According to AM05, SrPt3Cu2 (P6/mmm) (remark: doubtful) has a near-Fermi-level density of states (DOS, window half-width ≈ 0.2 eV) of 0.538 states/eV per atom.
At the r²SCAN level, InGaAsSb (P2_1/m) (with the lattice vectors of InGaPSb) shows a near-Fermi-level density of states (DOS, window half-width ≈ 0.2 eV) of 0.336 states/eV per atom.
According to r2SCAN+SOC, W4Rh (R-3m) (with the lattice vectors of Nb4Rh) has a near-Fermi-level density of states (DOS, window half-width ≈ 0.2 eV) of 1.222 states/eV per atom.
According to GGA-PBEsol, TaPd2Al (P4/mmm) ((001) biaxial strain, ε = +2%) has a near-Fermi-level density of states (DOS, window half-width ≈ 0.2 eV) of 0.616 states/eV per atom, a mean Fermi velocity ⟨vF⟩ of 5.312 10⁵ m/s, an E_strained − E_unstrained of 6.991 meV/atom and an average in-plane normal stress (+ tensile, − compressive) of 3.589 GPa.
According to LAK, AgHgSbO4 (I-4) has a near-Fermi-level density of states (DOS, window half-width ≈ 0.2 eV) of 0.101 states/eV per atom.
According to r2SCAN+D3(BJ), CaCu2Sn2 (C2/m) (-1.5% [001] uniaxial strain) has a near-Fermi-level density of states (DOS, window half-width ≈ 0.2 eV) of 0.356 states/eV per atom, an E_strained − E_unstrained of 1.495 meV/atom and an axial stress under uniaxial loading (tensile positive) of -1.518 GPa.
At the r2SCAN+SOC level, MnN (P-62m) shows a near-Fermi-level density of states (DOS, window half-width ≈ 0.2 eV) of 0.652 states/eV per atom, a highest spin magnetic moment among all atomic sites of 3.216 μ_B and a maximum magnitude of the site-projected orbital moment of 0.004 μ_B. When MnN (theta-MnN, tetragonally distorted NaCl type, I4/mmm) is measured, the ordered moment is 3.3 μB (for Mn, 300 K, neutron powder diffraction).
According to r²SCAN, W6GeSi (Pm-3) has a near-Fermi-level density of states (DOS, window half-width ≈ 0.2 eV) of 0.426 states/eV per atom.